Simulation summary

Nd3TaO4Cl6 (P63/m) was studied in G0W0 from r2SCAN (remark: 4f levels left out), where its computed electronic energy gap E_g in the G0W0 approximation equals 6.28 eV.
Within G0W0 from r2SCAN, rutile SnO2 (P42/mnm, No. 136) is found to have a computed electronic energy gap E_g in the G0W0 approximation of 3.31 eV. Measurements on it find a band gap of 3.5 eV (approximate).
LuAlO3 perovskite was studied in G0W0 from r2SCAN, where its computed electronic energy gap E_g in the G0W0 approximation equals 8.81 eV.
BiSbTe3 (R3m) was studied in G0W0 from r2SCAN, where its computed electronic energy gap E_g in the G0W0 approximation equals 0.66 eV.
Sr2ZnWO6 (P21/c) was studied in G0W0 from r2SCAN, where its computed electronic energy gap E_g in the G0W0 approximation equals 5.02 eV.
Ag2 F6 Si1 (C2/m, No. 12) was studied in G0W0 from r2SCAN, where its computed electronic energy gap E_g in the G0W0 approximation equals 6.16 eV.
Within G0W0 from r2SCAN, Lu2 O2 S1 (P-3m1, No. 164) is found to have a computed electronic energy gap E_g in the G0W0 approximation of 4.76 eV. When it is measured, the optical gap is 4.48 eV (at an unstated temperature, by diffuse reflectance, on a powder).
In1 Sb1 Se1 (Pm, No. 6) was studied in G0W0 from r2SCAN, where its computed electronic energy gap E_g in the G0W0 approximation equals 1.53 eV.
Within G0W0 from r2SCAN, Bi2SeS2 (R-3m) is found to have a computed electronic energy gap E_g in the G0W0 approximation of 1.35 eV.
Within G0W0 from r2SCAN, B1 K1 S2 (R-3c, No. 167) is found to have a computed electronic energy gap E_g in the G0W0 approximation of 4.88 eV.
β-As2Te3 (R-3m, No. 166) (against: water) was studied in G0W0 from r2SCAN, where its computed electronic energy gap E_g in the G0W0 approximation equals 0.41 eV. Experimentally, As2Te3 (monoclinic, C2/m) has a band gap of 1.0 eV (0 K).
Within G0W0 from r2SCAN, AgMg2AlS4 (Pmn21) is found to have a computed electronic energy gap E_g in the G0W0 approximation of 4.32 eV.
Within G0W0 from r2SCAN, tetragonal γ-LiAlO2 is found to have a computed electronic energy gap E_g in the G0W0 approximation of 8.29 eV.
Within G0W0 from r2SCAN, Bi1 N9 (P-1, No. 2) is found to have a computed electronic energy gap E_g in the G0W0 approximation of 3.84 eV.
Within G0W0 from r2SCAN, the scandium titanium oxide Sc2Ti2O7 (C2/m, No. 12) is found to have a computed electronic energy gap E_g in the G0W0 approximation of 5.99 eV.
K2TeO3 (P-3) was studied in G0W0 from r2SCAN, where its computed electronic energy gap E_g in the G0W0 approximation equals 6.21 eV.
Within G0W0 from r2SCAN, YO(OH) (P21/m) is found to have a computed electronic energy gap E_g in the G0W0 approximation of 6.54 eV.
Within G0W0 from r2SCAN, thortveitite-type Sc2Ge2O7 (C2/m, No. 12) is found to have a computed electronic energy gap E_g in the G0W0 approximation of 7.15 eV.
Within G0W0 from r2SCAN, Al2 S1 Te2 (Pmmn, No. 59) is found to have a computed electronic energy gap E_g in the G0W0 approximation of 3.06 eV.
ordered In1.5Al0.5O3 (R-3, No. 148) was studied in G0W0 from r2SCAN, where its computed electronic energy gap E_g in the G0W0 approximation equals 3.81 eV.
Within G0W0 from r2SCAN, In1 O8 P2 Y1 (I-4m2, No. 119) is found to have a computed electronic energy gap E_g in the G0W0 approximation of 6.51 eV.
Cs2NaYCl6 (Fm-3m) was studied in G0W0 from r2SCAN, where its computed electronic energy gap E_g in the G0W0 approximation equals 8.45 eV.
Within G0W0 from r2SCAN, the mercury indium oxide HgIn2O4 (Fd-3m, No. 227) is found to have a computed electronic energy gap E_g in the G0W0 approximation of 1.74 eV.
hexagonal MoTe2 was studied in G0W0 from r2SCAN, where its computed electronic energy gap E_g in the G0W0 approximation equals 1.06 eV. In the lab, it shows a band gap of 0.83 eV (2H hexagonal).
Within G0W0 from r2SCAN, Bi1 N1 O4 (Aem2, No. 39) is found to have a computed electronic energy gap E_g in the G0W0 approximation of 5.14 eV.
orthorhombic CaHfO3 (Pnma, No. 62) was studied in G0W0 from r2SCAN, where its computed electronic energy gap E_g in the G0W0 approximation equals 6.92 eV.
Tb(SeO3)Cl (Pnma) was studied in G0W0 from r2SCAN (remark: 4f levels left out), where its computed electronic energy gap E_g in the G0W0 approximation equals 7.32 eV.
palmierite-type Ba3Nb2O8 (R-3m, No. 166) was studied in G0W0 from r2SCAN, where its computed electronic energy gap E_g in the G0W0 approximation equals 6.76 eV.
Within G0W0 from r2SCAN, S2 Sb1 Te1 (P1, No. 1) is found to have a computed electronic energy gap E_g in the G0W0 approximation of 1.22 eV.
wolframite-type ScTaO4 (P2/c) was studied in G0W0 for the filled bands (from r2SCAN, with r2SCAN's spin-orbit coupling), where its computed electronic energy gap E_g in the G0W0 approximation equals 6.34 eV, its energy width of the topmost valence-band complex in one-shot GW equals 4.92 eV and its computed G0W0 band gap minus upper valence band width equals 1.42 eV.
Within G0W0 from r2SCAN, ordered Hg0.25Cd0.75Te (I-42m, No. 121) is found to have a computed electronic energy gap E_g in the G0W0 approximation of 1.27 eV. Measurements on Hg0.25Cd0.75Te (alloy, F-43m) find an optical gap of 1.03 eV (film, electrodeposited, annealed at 300 C, optical absorption).
the tin tungsten oxide Sn3WO6 (C2/c, No. 15) was studied in G0W0 from r2SCAN, where its computed electronic energy gap E_g in the G0W0 approximation equals 3.21 eV.